Simulation summary

## Au1 Ga1 Se1 Te1 (P4/mmm)
optB88-vdW results
remark: doubtful
N(E) within ~0.2 eV of E_F: 0.639 states/eV per atom

## Sr₂InTaO₆ (strontium indium tantalum oxide) (C2/m)
SevenNet-0+D3(BJ) (machine-learned potential) results
mean atomic volume: 13.6 Å³/atom
experiment: volume = 13.61 Å³/atom (diffraction)

## K6 Nb1 Sb1 Se8 (R3)
DFT-r2SCAN results
unit cell dimension a: 11.68 angstrom
cell parameter along the c axis: 13.24 angstrom
D_calc: 3.443 g/cc
average distance from each atom to its closest neighbor: 2.772 angstrom

## Nb1 Se2 Te2 Zr1, atomically thin sheet
DFT (LDA) results
N(E) within ~0.2 eV of E_F: 0.533 states/eV per atom

## ordered PbS₀.₂₅Se₀.₇₅ (P4/mmm), [001] axis strained by -4.5%, remaining dimensions unchanged
DFT-r2SCAN results
lowest zone-centre optic mode frequency (negative when imaginary): -34.76 1/cm

## ZrMoN₂ (zirconium molybdenum nitride) (P3m1)
DFT-PBEsol results
N(E) within ~0.4 eV of E_F: 0.404 states/eV per atom

## CsSrCl₃ (cesium strontium chloride) (P1), in the unit cell of CsSrBr₃
PBE0@PBE results
calculated bandgap: 6.63 eV

## intermetallic MnFe₂ (Fmmm), biaxial ε_∥ = +1.6%, (010) plane
DFT-PBE results
mean atomic volume: 11.4 Å³/atom

## ordered Ge₀.₇₅Si₀.₂₅ (C2/m), biaxial ε_∥ = -1.6%, (100) plane
PET-OMAD-S (machine-learned potential) results
elastic strain energy: 5.629 meV per atom
direction-averaged in-plane stress σ_ip (positive for tension): -2.627 GPa

## ordered Cd₀.₂₅Zn₀.₇₅S₀.₅Se₀.₅ (P3m1), under uniaxial strain of -1.2% in the [11̄00] direction
r²SCAN0 results
calculated minimum vertical band gap: 2.709 eV

## W2TeO9 (Cmmm)
PET-OMat-S (machine-learned potential) results
mean atomic volume: 15.4 Å³/atom

## ScAlO₃ (scandium aluminum oxide) (R3c)
DFT-PBE results
mean atomic volume: 10.0 Å³/atom
experiment: ScAlO3 (Pnma): volume = 9.30 Å³/atom (diffraction)